cubanite (CuFe2S3) by r2SCAN+rVV10 => second-order elastic constant C33 112 GPa, second-order elastic constant C44 25.3 GPa, second-order elastic constant C66 18.6 GPa
gadolinium calcium oxoborate (Cm, monoclinic) by vdW-DF-cx => second-order elastic constant C33 160 GPa, second-order elastic constant C44 25.0 GPa, second-order elastic constant C66 49.7 GPa
rutile magnesium difluoride by B3LYP => second-order elastic constant C33 202 GPa, second-order elastic constant C44 55.0 GPa, second-order elastic constant C66 93.0 GPa [lab value: C33 199 GPa (tetragonal, single crystal, 298 K), C44 56.5 GPa (single crystal), C66 96 GPa (single crystal)]
skutterudite rhodium triarsenide by vdW-DF-cx => second-order elastic constant C33 242 GPa, second-order elastic constant C44 72.9 GPa, second-order elastic constant C66 72.9 GPa
zinc-blende InSb (F-43m) by DFT-PBE => second-order elastic constant C33 54.1 GPa, second-order elastic constant C44 25.6 GPa, second-order elastic constant C66 25.6 GPa [lab value: C44 31.1 GPa (cubic)]
Ti2SnC MAX phase (P63/mmc) by MS2 => second-order elastic constant C33 281 GPa, second-order elastic constant C44 103 GPa, second-order elastic constant C66 97.2 GPa
B2 nickel titanium by r2SCAN+D3 => second-order elastic constant C33 209 GPa, second-order elastic constant C44 49.9 GPa, second-order elastic constant C66 49.9 GPa [lab value: C44 40 GPa (B2)]
KF (Fm-3m) by DFT-PBEsol => second-order elastic constant C33 69.7 GPa, second-order elastic constant C44 13.6 GPa, second-order elastic constant C66 13.6 GPa [lab value: C44 12.32 GPa (cubic, single crystal, 295 K)]
Y-124 (Cmmm, orthorhombic) by r2SCAN0 => second-order elastic constant C33 218 GPa, second-order elastic constant C44 8.8 GPa, second-order elastic constant C66 64.1 GPa
NH4Cl (P-43m) by rev-vdW-DF2 => second-order elastic constant C33 46.8 GPa, second-order elastic constant C44 14.6 GPa, second-order elastic constant C66 14.6 GPa
chalcopyrite copper gallium ditelluride by RPBE => second-order elastic constant C33 61.7 GPa, second-order elastic constant C44 30.7 GPa, second-order elastic constant C66 31.1 GPa
Ti3AlC2 (P63/mmc) by HSE06+D3 => second-order elastic constant C33 370 GPa, second-order elastic constant C44 158 GPa, second-order elastic constant C66 175 GPa
cubic Y2O3 (Ia-3) by PBE0 => second-order elastic constant C33 226 GPa, second-order elastic constant C44 76.4 GPa, second-order elastic constant C66 76.4 GPa [lab value: C44 67 GPa (cubic, single crystal, 298 K)]
fluorite-type AuIn2 by optB88-vdW => second-order elastic constant C33 74.2 GPa, second-order elastic constant C44 16.9 GPa, second-order elastic constant C66 16.9 GPa
sylvite (muriate of potash) by HSEsol => second-order elastic constant C33 44.6 GPa, second-order elastic constant C44 6.7 GPa, second-order elastic constant C66 6.7 GPa [lab value: C44 6.3 GPa (NaCl type, single crystal, 298 K)]
vanadium metal (Im-3m, cubic) by OFR2 => second-order elastic constant C33 279 GPa, second-order elastic constant C44 19.5 GPa, second-order elastic constant C66 19.5 GPa [lab value: C44 43.4 GPa (bcc, 298 K)]
hexagonal close-packed ruthenium metal by AM05 => second-order elastic constant C33 721 GPa, second-order elastic constant C44 210 GPa, second-order elastic constant C66 216 GPa [lab value: C33 640.5 GPa, C44 181 GPa (hexagonal, single crystal, 298 K), C66 191.3 GPa (hcp, single crystal, 173 K)]
NaVSi2O6 (C2/c) by HSEsol => second-order elastic constant C33 293 GPa, second-order elastic constant C44 68.0 GPa, second-order elastic constant C66 102 GPa
bixbyite indium sesquioxide by BLYP => second-order elastic constant C33 210 GPa, second-order elastic constant C44 53.2 GPa, second-order elastic constant C66 53.2 GPa
hcp holmium (P63/mmc, hexagonal) by DFT (LDA) => second-order elastic constant C33 97.9 GPa, second-order elastic constant C44 25.5 GPa, second-order elastic constant C66 29.3 GPa [lab value: C33 79.6 GPa (295 K, measured values compiled by Hearmon), C44 25.9 GPa (hexagonal, single crystal, 298 K)]
CaFeSi2O6 hedenbergite by rVV10 => second-order elastic constant C33 239 GPa, second-order elastic constant C44 52.4 GPa, second-order elastic constant C66 65.2 GPa
rhombohedral elemental antimony (R-3m, rhombohedral) by revPBE+D3 => second-order elastic constant C33 64.3 GPa, second-order elastic constant C44 57.4 GPa, second-order elastic constant C66 44.2 GPa [lab value: C33 44.8 GPa (trigonal, single crystal, 298 K), C44 39.3 GPa (single crystal, 295 K), C66 34.2 GPa (single crystal, ultrasonic pulse echo)]
rock-salt europium monosulfide by DFT-PBE => second-order elastic constant C33 134 GPa, second-order elastic constant C44 28.7 GPa, second-order elastic constant C66 28.7 GPa [lab value: C44 27.3 GPa (cubic, 77 K)]
scandium orthoaluminate perovskite by optB88-vdW => second-order elastic constant C33 389 GPa, second-order elastic constant C44 118 GPa, second-order elastic constant C66 155 GPa
zinc-blende mercuric selenide by BEEF-vdW => second-order elastic constant C33 44.5 GPa, second-order elastic constant C44 17.9 GPa, second-order elastic constant C66 17.9 GPa [lab value: C44 22 GPa (single crystal, 298 K)]
chalcopyrite copper gallium disulfide by vdW-DF2 => second-order elastic constant C33 85.4 GPa, second-order elastic constant C44 42.0 GPa, second-order elastic constant C66 42.2 GPa
Fe3P (I-4) by revPBE+D3 => second-order elastic constant C33 357 GPa, second-order elastic constant C44 104 GPa, second-order elastic constant C66 116 GPa
terbium mononitride (Fm-3m, cubic) by vdW-DF2 => second-order elastic constant C33 289 GPa, second-order elastic constant C44 114 GPa, second-order elastic constant C66 114 GPa
wolframite-type magnesium tungsten oxide by revPBE+D3 => second-order elastic constant C33 277 GPa, second-order elastic constant C44 73.1 GPa, second-order elastic constant C66 42.0 GPa
Ca4LaO(BO3)3 (Cm) by HSEsol => second-order elastic constant C33 167 GPa, second-order elastic constant C44 34.5 GPa, second-order elastic constant C66 47.0 GPa
alpha-ferrous orthosilicate by HSEsol => second-order elastic constant C33 285 GPa, second-order elastic constant C44 49.5 GPa, second-order elastic constant C66 30.2 GPa
A15 V3Ge by revPBE => second-order elastic constant C33 242 GPa, second-order elastic constant C44 48.5 GPa, second-order elastic constant C66 48.5 GPa [lab value: C44 70.66 GPa (A15, single crystal, 77 K)]